Simulation summary

crystal, symmetry, system, method, remark, result, measured
cobalt copper indium antimonide (Co3CuInSb), No. 156, -, DFT (r2SCAN), doubtful, volume 13.9 Å3/atom, -
InScN2, P3m1, -, hybrid DFT (HSE06), -, volume 14.0 Å3/atom, -
α-chromium, -, -, DFT (LDA), -, density of states N(E) averaged over approximately EF ± 0.2 eV 0.678 states/eV per atom; mean Fermi speed 5.521 10⁵ m/s, -
Na2HgGeS4, No. 121, -, evGW@r²SCAN, -, theoretical energy band gap 3.14 eV, -
Nb6MoPd intermetallic, No. 65, -, vdW-DF3-opt2, -, density of states N(E) averaged over approximately EF ± 0.4 eV 0.857 states/eV per atom, -
Fe2Si8As3P5, P1, P1 order with 42% unlike pairs, PET-OMat-S (machine-learned potential), -, total energy with respect to the P1 configuration with 58% unlike-atom pairs -0.493 meV/atom, -
cadmium metagermanate, No. 167, -, hybrid DFT (HSE06), -, theoretical energy band gap 2.87 eV, -
tungsten boride (W2B3), No. 63, -, hybrid DFT (HSE06), -, theoretical energy band gap 0.00 eV, -
Mg2La2Sb2N, I4/mmm, -, DFT (r2SCAN), -, C33 135.5 GPa; C44 28.28 GPa; Poisson's ratio (Voigt–Reuss–Hill average) 0.236; longitudinal sound velocity vl (polycrystalline) 4.544 km s⁻¹; transverse wave speed cT in a polycrystalline solid 2.671 km s⁻¹; Debye temperature from elastic constants 304.9 K, -
MgCd3O4, Cmmm, P2/m order, N12, -, volume 12.1 Å3/atom, -
PbSnGePAs, No. 1, on the lattice of CdSnGePAs, optB86b-vdW, -, density of states N(E) averaged over approximately EF ± 0.2 eV 0.358 states/eV per atom, -
copper(I) selenide, No. 224, -, hybrid DFT (HSE06), -, theoretical direct band gap 2.858 eV, "Cu2Se (α, Fm-3m): band gap = 1.25 eV"
vanadium platinum selenide (VPtSe4), No. 12, -, hybrid DFT (HSE06), -, magnetic moment 0.22 Bohr magnetons per atom, -
Y4Sn5Ge, C2/m, -, DFT-PBEsol, -, heat of formation -0.70 eV atom⁻¹, -
orthorhombic CaVO3, -, -, DFT (r2SCAN), -, K0 206 GPa, -
rubidium nickel oxide (Rb3NiO2), No. 136, -, DFT (r2SCAN), -, lattice parameter along the a axis 6.305 angstrom; c 7.260 angstrom; ρ_calc 3.994 g/cm³; mean NN distance 2.301 angstrom; minimum distance from O to its nearest neighbors 1.761 angstrom; maximum distance from O to its first-shell neighbors 1.761 angstrom, -
Ni2In3 intermetallic, No. 164, -1.2% uniaxial strain along [0001], DFT (r2SCAN), -, volume 17.5 Å3/atom, unstrained Ni2In3 (P-3m1): volume = 17.65 Å³/atom (diffraction)
Ga2BNAs2, No. 156, -, DFT (r2SCAN), -, ρ_calc 5.502 g/cm³; mean NN distance 2.025 angstrom; lattice parameter along the a axis 3.513 angstrom; c 17.74 angstrom, -
C7H8O2Te, No. 2, at 4 GPa, MACE-MPA-0+D3(BJ) (machine-learned potential), -, volume 9.4 Å3/atom, -
barium tin telluride (BaSn2Te3), No. 164, -1.2% uniaxial strain along [0001], hybrid DFT (HSE06), -, theoretical direct band gap 0.956 eV; energy relative to the unstrained structure 0.652 meV/atom; applied uniaxial stress (σ > 0 for tension) -0.472 GPa, -
BaSr3O8, Pmm2, +3.38% shear strain between [001] and [100], DFT (r2SCAN), -, mean NN distance 1.845 angstrom; minimum distance from O to its nearest neighbors 1.498 angstrom; maximum distance from O to its first-shell neighbors 1.515 angstrom, -
discandium carbide, No. 164, at 16 GPa, DFT-PBEsol, -, density of states N(E) averaged over approximately EF ± 0.2 eV 0.835 states/eV per atom; mean Fermi speed 2.032 10⁵ m/s, -
Ba2Ca2AsBiS, No. 107, -, DFT (LDA), doubtful: it includes the strain energy of another functional's geometry, heat of formation -1.37 eV atom⁻¹, -
hafnium zirconium vanadium telluride (HfZrVTe6), No. 8, spins alternating (110) planes, rVV10, -, theoretical energy band gap 0.00 eV, -